{"compound": "zinc-blende manganous sulfide", "method": "r2SCAN+rVV10", "ΔH_f [eV/atom]": -1.10, "measured": "formation enthalpy -47.6 kcal/mol (β, sphalerite, 298 K)"}
{"compound": "adamite (Zn2(AsO4)(OH))", "method": "r2SCAN meta-GGA", "ΔH_f [eV/atom]": -1.49, "measured": "formation enthalpy -1402 kJ/mol (powder, 298.15 K, acid-solution calorimetry in 5 N HCl)"}
{"compound": "GaAl3O6", "space_group": "#33", "method": "r2SCAN meta-GGA", "ΔH_f [eV/atom]": -2.98}
{"compound": "Tl12SiO4(TeO3)4", "space_group": "#217", "method": "r2SCAN meta-GGA", "ΔH_f [eV/atom]": -1.01}